Calculated properties

In the lab, ScMn6Ge6 (P6/mmm) shows a = 5.168, c = 8.09 Å (1.5 K, neutron powder diffraction). With PBE, we obtain for ScMn6Ge6 (P6/mmm) a cell length a of 5.126 Å and a c lattice constant of 8.106 Å.
With MACE-MPA-0 (machine-learned potential), we obtain for MoSiAs (P4/nmm) (on the lattice of NbSiAs) a lowest zone-center optical phonon frequency (negative if imaginary) of 104.2 cm^-1.